Computed values

MACE-MPA-0 (machine-learned potential) gives Zn3Cd2STe4 in R3m a bulk modulus of 41 GPa. GGA-PBEsol gives Cu2CeLa3O8 in Amm2 (at 6 GPa) a net moment of 0.0 μB per atom. CAM-B3LYP gives Bi4Pt4Zr2Hf in Fmm2 a calculated band gap of 2.7 eV. GGA-PBEsol gives Ag2FeGeSe4 in Pmn21 (remark: not the ground state) a largest spin moment on one atom of 3.106 μB. PET-OMat-S (machine-learned potential) gives CaIrFeGe2 in I-4m2 (remark: without LO-TO splitting) a top optical phonon of 272 cm⁻¹. DD-RSH-CAM gives Ruddlesden-Popper Ba2ZrO4 in I4/mmm (+1.5% shear strain between [001] and [100]) a calculated smallest direct gap of 6.074 eV. r2SCAN meta-GGA predicts that LaCoIr in Imma has a lowest optical phonon at the zone centre (negative if imaginary) of 69.93 cm⁻¹. MN12-SX predicts that Au2PtSc in P4/mmm has a calculated band gap of 0.0 eV. GGA-PBEsol gives SrRuTeO6 in P312 an elastic constant C44 of 41.95 GPa, a largest spin moment on one atom of 1.447 μB, a Poisson's ratio (Hill average) of 0.307, a longitudinal speed of sound in a polycrystal of 5.475 km/s, a transverse speed of sound in a polycrystal of 2.887 km/s and an elastic Debye temperature of 397.6 K. PET-MAD-S 1.6 (machine-learned potential) predicts that ZnPbS2 in P3m1 has a volume of 26 Å³ per atom. OFR2 gives LaAuCuGa2 in P4/nmm (+0.5% biaxial strain in the (001) plane) a density of states within about 0.2 eV of the Fermi level of 0.569 states/eV per atom. r²SCANh gives Sn3Hf2S6Se4 in P3m1 (at 1 GPa) a calculated smallest direct gap of 2.073 eV. r2SCAN meta-GGA predicts that kagome FeGe (-1.5% uniaxial strain along [0001]) has a volume of 15 Å³ per atom. Experimentally, unstrained FeGe (P213) has a volume of 12.89 Å³/atom (diffraction). PET-OMAD-S (machine-learned potential) predicts that ordered Sn3.5Si2.5C in R3m has a bulk modulus of 67 GPa. GGA-PBEsol gives Pt2TiZrSi2 in P-4m2 a hole mass (harmonic mean over directions) of 0.613 m_e, a shear modulus (Hill average) of 70.49 GPa, a Young's modulus (Hill average) of 186.3 GPa, an elastic constant C11 of 280.0 GPa and an elastic constant C12 of 102.0 GPa. r2SCAN meta-GGA gives ZrV2C in Cmcm a lattice constant a of 3.176 Å, a lattice constant b of 9.246 Å, a lattice constant c of 7.005 Å, a density of 6.624 g/cm³, a mean distance to the nearest neighbour of 2.281 Å and a shortest distance from C to its first shell of neighbours of 2.189 Å.